{"formula": "In₄PdSc₅", "sg": "P4/mmm", "xc": "PET-OMAD-S (machine-learned potential)", "volume [Å³/atom]": 21}
{"formula": "Ag₇Ge", "sg": "Fm3̄m", "xc": "OFR2", "volume [Å³/atom]": 17}
{"formula": "Au3Ag7", "sg": "C2/m", "xc": "HISS", "volume [Å³/atom]": 18}
{"formula": "P (phosphorus)", "sg": "Pm3̄m", "case": "P = 2.5 GPa", "measured": "P (Cmce) at ambient pressure: volume = 19.03 Å³/atom (293 K, diffraction)", "xc": "rVV10", "volume [Å³/atom]": 15}
{"formula": "Au₆Si", "sg": "R3̄m", "xc": "DFT-PBEsol", "volume [Å³/atom]": 17}
{"formula": "GaAl₄Pt", "sg": "P4/mmm", "xc": "DFT-PBEsol", "volume [Å³/atom]": 18}
{"formula": "NbRbCl₆", "sg": "C2/m", "xc": "PET-OMat-S (machine-learned potential)", "volume [Å³/atom]": 32}
{"formula": "POBr3", "sg": "Aem2", "measured": "POBr3 (Pnma): volume = 29.13 Å³/atom (diffraction)", "xc": "PET-OMat-S+D3(BJ) (machine-learned potential)", "volume [Å³/atom]": 30}
{"formula": "SnHfBr6", "sg": "C2/m", "xc": "DFT (LDA)", "volume [Å³/atom]": 30}
{"formula": "Ca₂Sr₂Sb₂S", "sg": "I4/mmm", "xc": "DFT-HSE06", "volume [Å³/atom]": 33}
{"formula": "LiNi₂Co", "sg": "P4/mmm", "xc": "WC", "volume [Å³/atom]": 11}
{"formula": "BaCuTeO6", "sg": "P-31c", "xc": "MACE-MPA-0 (machine-learned potential)", "volume [Å³/atom]": 15}
{"formula": "CoNi3SiGe", "sg": "P3m1", "xc": "MACE-MPA-0 (machine-learned potential)", "volume [Å³/atom]": 11}
{"formula": "Ga₆PAs₅", "sg": "C2", "xc": "DFT-r2SCAN", "volume [Å³/atom]": 22}
{"formula": "HgGe₂SnS₄", "sg": "Cmmm", "xc": "DFT-PBEsol", "volume [Å³/atom]": 21}
{"formula": "Al₃Ga₅Se₇S", "sg": "P3m1", "case": "P = 1.5 GPa", "xc": "HSE06+D3", "volume [Å³/atom]": 23}
{"formula": "Co5Si3", "sg": "Cmmm", "xc": "SevenNet-l3i5 (machine-learned potential)", "volume [Å³/atom]": 11}
{"formula": "L10 CoPt", "sg": "P4/mmm", "case": "+4.5% biaxial strain in the (001) plane", "measured": "unstrained CoPt (P4/mmm): volume = 13.34 Å³/atom (diffraction)", "xc": "OFR2", "volume [Å³/atom]": 14}
{"formula": "Be₃Ba₃As₂PH₃", "sg": "R3", "case": "+0.8% equibiaxial strain in (101̄0)", "xc": "DFT-PBEsol", "volume [Å³/atom]": 18}
{"formula": "FeRhSr₂Si₂", "sg": "P4̄m2", "xc": "DFT-PBEsol", "volume [Å³/atom]": 23}
{"formula": "C10H4O2S4", "sg": "P-1", "measured": "volume = 12.97 Å³/atom (173 K, diffraction)", "xc": "r²SCAN+rVV10", "volume [Å³/atom]": 13}
{"formula": "Mo3InO9", "sg": "P6mm", "case": "+3.6% uniaxial strain along [0001]", "xc": "DFT-PBEsol", "volume [Å³/atom]": 14}
{"formula": "Cd₂Sn₄S₃Se₃", "sg": "C2/m", "case": "P = 6 GPa", "xc": "DFT-r2SCAN", "volume [Å³/atom]": 23}
{"formula": "Mg₄CsSbAs₂", "sg": "P4/mmm", "xc": "DFT-HSE06", "volume [Å³/atom]": 29}
{"formula": "C₈H₇ClO₂Ru", "sg": "P1̄", "xc": "rVV10", "volume [Å³/atom]": 12}
{"formula": "CuAl₂ (copper dialuminide)", "sg": "I4/mmm", "measured": "CuAl2 (I4/mcm): volume = 14.96 Å³/atom (diffraction)", "xc": "DFT-PBEsol", "volume [Å³/atom]": 14}
{"formula": "TiMn2Fe5", "sg": "I4/mmm", "xc": "SevenNet-l3i5 (machine-learned potential)", "volume [Å³/atom]": 12}
{"formula": "Ag₂PtY₃", "sg": "P4/mmm", "xc": "MACE-MPA-0 (machine-learned potential)", "volume [Å³/atom]": 23}
{"formula": "LaLuO₃ (lanthanum lutetium oxide)", "sg": "Pnma", "case": "-2.4% equibiaxial strain in (100)", "xc": "SevenNet-0 (machine-learned potential)", "volume [Å³/atom]": 14}
{"formula": "Zn₂Cu₂Pd", "sg": "R3̄m", "xc": "DFT (LDA)", "volume [Å³/atom]": 12}
{"formula": "Pt₄Co", "sg": "I4/mmm", "case": "-1.6% equibiaxial strain in (001)", "xc": "EAM (force field)", "volume [Å³/atom]": 14}
{"formula": "Pt2Cu3Au3", "sg": "Pm", "case": "Pm order with 43% unlike pairs", "xc": "DFT-PBEsol", "volume [Å³/atom]": 15}